Computed values

At the r2SCAN+D3(BJ) level, Ti₃PtS₆Se₂ in P3m1 shows a V/N of 20.2 Å^3/atom.

At the r²SCAN level, Ta₂RuPt in Cmmm shows a V/N of 16.0 Å^3/atom.

At the GGA-PBEsol level, BaIr in R3̄m shows a V/N of 36.0 Å^3/atom.

At the PET-OMAD-S (machine-learned potential) level, NiSbSn in R3̄m (-1% biaxial strain in the (0001) plane) shows a V/N of 20.5 Å^3/atom.

According to MACE-MPA-0 (machine-learned potential), Au₃Cu₇ in C2/m has a V/N of 13.9 Å^3/atom.

According to rigid-ion Morse (force field), tetragonal calcium titanate (-1.5% biaxial strain in the (001) plane) has a V/N of 11.1 Å^3/atom. As measured, unstrained CaTiO3 (I4/mcm) has a volume of 11.76 Å³/atom (298 K, diffraction).

At the PET-OMat-S (machine-learned potential) level, SrCuO₆I in P3̄1c (-2% biaxial strain in the (0001) plane) shows a V/N of 13.8 Å^3/atom.

According to GGA-PBEsol, HfCr3C2N2 in R-3m (remark: not the ground state; doubtful) has a V/N of 9.4 Å^3/atom.

At the HSE level, rhombohedral Lu6MoO12 in R-3 shows a V/N of 12.9 Å^3/atom.

According to HSE, MgSnBr6 in R-3 has a V/N of 29.2 Å^3/atom.

At the r²SCAN level, ZrNiGe in Pnma (+2% uniaxial strain along [010]) shows a V/N of 15.7 Å^3/atom.

At the r²SCAN level, AgGaTe2 in I-42d (at 1 GPa) shows a V/N of 30.0 Å^3/atom. When AgGaTe2 (I-42d) at ambient pressure is measured, the volume is 29.51 Å³/atom (diffraction).